Calculated properties

* rhombohedral GaInO3 (R32), +4.5% shear strain between [0001] and [1-100]: DFT (PBEsol) calculated lowest direct bandgap 1.552 eV [lab value: unstrained GaInO3 (β-Ga2O3 type, C2/m): band gap = 3.3 eV (approximate)]
* trigonal elemental selenium (Se) (P3121), -1.6% biaxial strain in the (0001) plane: HSE06@PBE calculated lowest direct bandgap 0.886 eV [lab value: unstrained Se (P3221): smallest direct gap = 1.95 eV (at an unstated temperature)]
* defect chalcopyrite cadmium indium selenide (I-4): AM05 calculated lowest direct bandgap 1.021 eV [lab value: smallest direct gap = 1.49 eV (β, absorption edge)]
* monoclinic Ga3In2AlAs6 (Cm), +2.4% shear strain between [001] and [010]: HSE06@PBE calculated lowest direct bandgap 0.728 eV
* MoSeTe (P-6m2), -1% biaxial strain in the (0001) plane: DFT-LDA calculated lowest direct bandgap 0.859 eV
* SiCO4 (Cmmm), at 8 GPa: rev-vdW-DF2 calculated lowest direct bandgap 1.724 eV
* W4S5Se3 (P3m1), -3% biaxial strain in the (0001) plane: HSE06@PBE calculated lowest direct bandgap 2.233 eV
* orthorhombic Ti2SrCaO6 (Amm2), -1% biaxial strain in the (001) plane: PBE0 calculated lowest direct bandgap 4.731 eV
* rhombohedral AlIn4Sb5 (R3m): r²SCAN+D3(BJ) calculated lowest direct bandgap 0.407 eV
* monoclinic Ge5Si9 (C2): DFT (PBE) calculated lowest direct bandgap 0.940 eV
* h-BN (P63/mmc): rev-vdW-DF2 calculated lowest direct bandgap 3.521 eV [lab value: BN (hexagonal (layered), P63/mmc): smallest direct gap = 6.42 eV (film, 300 K, photocurrent excitation spectroscopy)]
* trigonal Cd3SeTe2 (P3m1), +2% uniaxial strain along [0001]: HSE06@PBE calculated lowest direct bandgap 0.833 eV